DFT results

Compound  Space group  System  Functional  Remark  Result  observed
Rb$_2$PtC$_2$  P$\bar{3}$m1, trigonal  -  r2SCAN meta-GGA  -  bulk modulus 40 GPa  -
Li$_2$Cr$_3$SbO$_8$  P6$_3$mc, hexagonal  -  r2SCAN+DMFT at 600 K with no U on the anions  -  photon energy at which an insulator's absorption reaches 5 per μm by DMFT 2.4 eV; solar absorptance of an insulator's 200 nm film by DMFT 25 %; absorption coefficient at 633 nm by DMFT 1.5 per μm; reflectance at 633 nm by DMFT 17 %; gap of the paramagnet in DMFT's optics 1.8 eV  -
ordered Sc$_{0.5}$Al$_{0.5}$N  Pna2$_1$, orthorhombic  -  r2SCAN meta-GGA  -  bulk modulus 166 GPa  -
NaGaVO$_4$  P2/c, monoclinic  -  r2SCAN+U  -  volume 12.0 Å³/atom  -
Pd$_4$Au$_3$Al  I4/mmm, tetragonal  -  r2SCAN, from the Fermi surface  -  mean plasma frequency 4.42 eV  -
NiAs-type ScTe  -  -  r2SCAN meta-GGA  -  volume 25.7 Å³/atom  -
AgHg$_2$SbF$_6$  P$\bar{3}$1m, trigonal  -  r2SCAN+rVV10  -  volume 15.6 Å³/atom  -
CsCl-type ScRu  -  -  r2SCAN meta-GGA  -  shear modulus 57 GPa; Young's modulus 153 GPa  Young's modulus 155 GPa (B2)
ordered IrSn$_{0.5}$Si$_{0.5}$  Pmmn, orthorhombic  -  r2SCAN, from the optical spectrum  -  plasma energy of the free electrons 5.49 eV  -
Mn3V2O8  Cmce  -  r2SCAN+U, Reuss's bound at 300 K  -  Reuss bulk modulus at 300 K by r2SCAN+U 108.7 GPa  bulk modulus 106 GPa (high-pressure X-ray diffraction to 12 GPa)
CoPt$_3$O$_6$  Cmmm, orthorhombic  -  harmonic phonons (r2SCAN, with PBEsol+U's Born charges)  -  lowest optical phonon at Γ (negative if imaginary) by r2SCAN 105 cm⁻¹; highest phonon at Γ without the LO shift by r2SCAN 738 cm⁻¹; lowest phonon among the waves that double the cell (negative if imaginary) by r2SCAN 50 cm⁻¹; most imaginary phonon (negative, or 0 if there is none) by r2SCAN 0 cm⁻¹; top of the phonon spectrum by r2SCAN 777 cm⁻¹; mean phonon frequency by r2SCAN 393 cm⁻¹  -
Bi$_8$Te$_3$  R$\bar{3}$m, rhombohedral  -  Boltzmann equation in r2SCAN+rVV10  -  share of the lattice thermal conductivity that is tunnelling between modes at 300 K by the Boltzmann equation in r2SCAN 8.49 %; mean width of the phonons, as a share of their frequency, at 300 K by the Boltzmann equation in r2SCAN 1.43 %  -
ordered AlSb$_{0.125}$As$_{0.875}$  F$\bar{4}$3m, cubic  -  derived from AMSET without the carriers' screening of phonons (r2SCAN's bands fitted to HSE06's, with spin-orbit coupling), and from the phonons' Boltzmann equation (r2SCAN)  -  peak figure of merit with electrons at 900 K for the lattice scaled from 300 K 0.131  -
ordered Hg$_{0.5}$Cd$_{0.5}$S  Pna2$_1$, orthorhombic  -  HSE06 hybrid DFT  -  net moment 0.00 μB/atom  -
Fe3O4  Cmcm  -  r2SCAN+U  -  density 5.56 g/cm³; energy above competing phases 91 meV/atom  Fe3O4 (Fd-3m): density 5.18 g/cm³ (298 K)
HfTaSe$_4$  C2/m, monoclinic  -  r2SCAN+rVV10  -  spin polarisation of the current, negative for the minority spin 0.00 %; root-mean-square Fermi velocity 5.70 10⁵ m/s; lowest plasma frequency of any direction 1.12 eV; resistivity times mean free path 23.5 10⁻¹⁶ Ω m²; resistivity times mean free path, along the best axis 14.9 10⁻¹⁶ Ω m²; resistivity times mean free path, along the worst axis 220.1 10⁻¹⁶ Ω m²  -
Mn3Fe20B6  Fm-3m  (111) surface  r2SCAN meta-GGA  -  work function 4.20 eV  -
ZrRhCu  P4/nmm, tetragonal  -  r2SCAN meta-GGA  -  mean ε2 of the transitions between bands from 800 to 2500 nm 24.4; mean absorption of a small sphere in water from 700 to 1350 nm 7.3 μm² per μm³; mean absorption of a small sphere in water from 400 to 700 nm 10.1 μm² per μm³  -
Sc$_5$OsZn$_4$(11$\bar{2}$3) surface  R$\bar{3}$m, rhombohedral  -  r2SCAN meta-GGA  -  surface energy 1.65 J/m2  -
Ca$_{11}$Fe$_2$N$_{10}$  Cm, monoclinic  -  Boltzmann equation in the hybrid HSE06  -  share of the lattice thermal conductivity that is tunnelling between modes at 300 K by the Boltzmann equation in HSE06 17.83 %; mean width of the phonons, as a share of their frequency, at 300 K by the Boltzmann equation in HSE06 2.41 %  -
BiIn2Te3  P-3m1  -  r2SCAN+rVV10  -  plasma frequency along a 4.13 eV; plasma frequency along b 4.13 eV; plasma frequency along c 4.24 eV; highest plasma frequency of any direction 4.24 eV  -
ZrTaC$_2$  I4$_1$/amd, tetragonal  -  r2SCAN meta-GGA  -  ratio of the second-greatest to the greatest of the three principal plasma energies 1; share of sunlight that a flat surface absorbs 45 %; transmittance of daylight through a film 200 nm thick 0.00 %; plasmonic quality −ε1/ε2 at 555 nm 0.00; reflectance at 555 nm 25 %; contrast of the reflectance between polarisations at 555 nm 2 points  -
K2PtSe2  Immm  -  r2SCAN+rVV10  -  net moment 0.00 μB/atom  -
Li$_4$V$_3$OF$_{11}$  P1, triclinic  -  r2SCAN+U  the magnetic order is undecided  largest atomic moment 1.56 μB; magnetisation 0.35 T; lead of parallel spins over the best other order 0.0 meV per magnetic atom  -
C$_2$H$_5$N$_3$S$_2$  P2$_1$/c, monoclinic  -  r2SCAN+rVV10  -  volume 11.7 Å³/atom  -
zinc-blende InP  -  -  B3LYP  -  static permittivity 13.0  static permittivity 12.5 (300 K, semi-insulating, microwave transmission interference)
MgCrP$_2$O$_7$  C2, monoclinic  -  r2SCAN+U, with HSE06's ε∞  -  largest coupling of a longitudinal thickness vibration 2.8 %; largest longitudinal piezoelectric voltage coefficient 47.5 mV m/N; largest harvesting figure e31,f²/ε 12.3 GPa; largest coupling of a shear thickness vibration 9.4 %  -
Sc$_2$GaSn$_3$  I4$_1$/amd, tetragonal  -  derived from Eliashberg theory (on r2SCAN's linear response, with PBEsol's spin-orbit correction)  -  thermodynamic critical field at 0 K 5 mT  -
Tb3OsB7  Cmcm  -  r2SCAN meta-GGA  -  volume 11.8 Å³/atom  -
CaBi$_2$Te$_4$  R$\bar{3}$m, rhombohedral  -  rev-vdW-DF2  -  volume 34.3 Å³/atom  -
SrLa$_2$Co  R3m, rhombohedral  -  r2SCAN meta-GGA  the magnetic order is undecided  net moment 0.09 μB/atom  -
Zr$_4$GaN$_2$  Cmcm, orthorhombic  -  r2SCAN meta-GGA  -  net moment 0.00 μB/atom  -